BaAlH5 in Pmn21 by HSE06 => calculated smallest direct gap 4.48 eV, calculated SOC-corrected band gap 4.11 eV
NpNi2 in Fd-3m, no. 227 by r²SCAN => maximum atomic magnetic moment μ_max 3.41 μB, spontaneous magnetization 0.00 T, absolute value of the spin polarization at E_F 0.00 %, lowest energy among non-FM spin configurations, referenced to FM -59 meV per magnetic atom; vs measured: saturation moment per atom = 0.333 μB (cubic Laves phase (MgCu2 type), magnetization)
Pd5SnTe2 (001) surface in I4/mmm, no. 139 by r²SCAN => specific surface energy 0.1 J/m²
Ca2Ni12P7 in P-6, no. 174 by r²SCAN => incompressibility 168 GPa
Mg5AgGa2 in Pbam, no. 55 by r²SCAN => incompressibility 52 GPa
YAgTe2 in P-421m, no. 113 by r2SCAN+rVV10 => net spin moment 0.0 μB per atom
Sn2O3 in R-3, no. 148 by rev-vdW-DF2 => calculated band gap 2.5 eV
AlSiCN in P3m1, no. 156 by r²SCAN => incompressibility 217 GPa
Ag2NiF4 (100) surface in P21/c, no. 14 by the study of adsorption in HSE06+D4 (starting from r2SCAN's structures) => HSE06-D4 adsorption energy of H2O -0.70 eV
Mo11CoSi24 in P1, no. 1 by r²SCAN => mean atomic volume 13 A^3/atom
1T-TiSe2 in P-3m1 by r2SCAN+rVV10 => ΔH_f -1.3 eV atom⁻¹
YTi5N4 (100) surface in C2/m, no. 12 by r²SCAN => specific surface energy 1.3 J/m²
SrCd2As2 in P-3m1, no. 164, neutral vacancy on the Cd sublattice, Cd-rich conditions by r2SCAN+rVV10 => E_form 1.8 eV
wurtzite GaN in P63mc, no. 186, B interstitial defect by r²SCAN => volume change on inserting one B atom 17.6 Å3, change in total magnetization of the cell upon insertion of one B atom 0.00 μB
BeZnSi2As4 in I-4, no. 82 by r²SCAN => ΔH_f -0.3 eV atom⁻¹
Cu2HgSnSe3S (100) surface in Cm, no. 8 by r2SCAN+rVV10 => specific surface energy 0.5 J/m²
NaTa3N5 in Cmcm by r²SCAN => net spin moment 0.0 μB per atom
Ti5Ge4 in Pnma, no. 62, Be interstitial defect by r²SCAN => E_b of one added Be atom -1.48 eV, volume change on inserting one Be atom 8.5 Å3, change in total magnetization of the cell upon insertion of one Be atom 0.00 μB
Nb3B2 in P4/mbm, no. 127, C interstitial defect by r²SCAN => E_b of one added C atom -1.48 eV, volume change on inserting one C atom 8.3 Å3, change in total magnetization of the cell upon insertion of one C atom 0.00 μB
Hf4ZrC4 (310) surface in I4/m, no. 87 by r²SCAN => work function Φ 3.5 eV
antiperovskite Li3OBr by r2SCAN+rVV10 => mean atomic volume 12 A^3/atom; vs measured: volume = 13.35 Å³/atom (diffraction)
SrMg3Ga2 (001) surface in C2/m, no. 12 by r²SCAN => specific surface energy 0.8 J/m²
ScAl2Ge in I4/mmm, no. 139 by r²SCAN => D_calc 4.11 g/cm3, ΔE vs. competing phases 44 meV atom⁻¹, energy of cohesion 4.21 eV atom⁻¹, DOS(E_F) 0.26 per eV per atom
YTa3N6 in P21/m, no. 11, Co interstitial defect by r²SCAN => volume change on inserting one Co atom 11.4 Å3, change in total magnetization of the cell upon insertion of one Co atom 0.00 μB